PBEsol run on AuNiSn [P-62m], +1.6% biaxial strain in the (11-20) plane, other dimensions held finished: calculated band gap = 0.00 eV
rVV10 run on C6H10Cl4N4Pt [P-1, triclinic], under an applied pressure of 0.5 GPa finished: calculated band gap = 2.05 eV
SCAN run on Mo1 N1 Ta1 [P4/nmm, tetragonal], under an applied pressure of 6 GPa finished: calculated band gap = 0.00 eV
HSE06 run on Cd2Pb2SSe2Te [Amm2] finished: calculated band gap = 1.43 eV
WC run on Ti3Si4C7 [R3m] finished: calculated band gap = 0.82 eV
r2SCAN run on C1 Fe2 Ga1 [P-6m2, hexagonal], (10-10) in-plane biaxial strain of -1% finished: calculated band gap = 0.00 eV
HSE06+D3 run on C10H15N3O8 [P1, triclinic] finished: calculated band gap = 5.93 eV
HSE06 run on ordered PbZnSe0.5Te1.5 [P-4m2, tetragonal] finished: calculated band gap = 0.52 eV
MGGAC run on Fe2 Pt1 [C2/m, monoclinic], under an applied pressure of 3 GPa finished: calculated band gap = 0.00 eV
PBEsol run on Na1 Sb1 Te2 [P1, triclinic], 58% unlike-species pairs, P1 ordering finished: calculated band gap = 0.44 eV [lab value: Na1 Sb1 Te2 (alloy, Fm-3m): band gap = 0.47 eV]
PBEsol+SOC run on HfPdCuIn [F-43m] finished: calculated band gap = 0.00 eV
r2SCAN run on Ge4SiC5 [Cm], +1% uniaxial strain along [010] finished: calculated band gap = 0.00 eV
optPBE-vdW run on Sc7 Te2 V2 [Imm2, orthorhombic] finished: calculated band gap = 0.00 eV
PBEsol run on Ga2 S1 Se2 [I41md, tetragonal], under an applied pressure of 2 GPa finished: calculated band gap = 1.82 eV
rev-vdW-DF2 run on Co3 Ga2 Ir1 Mn2 [P-4m2, tetragonal] finished: calculated band gap = 0.00 eV
HSE06 run on Mn1 S2 Se2 V2 [C2/m, monoclinic], spin-parallel state finished: calculated band gap = 0.00 eV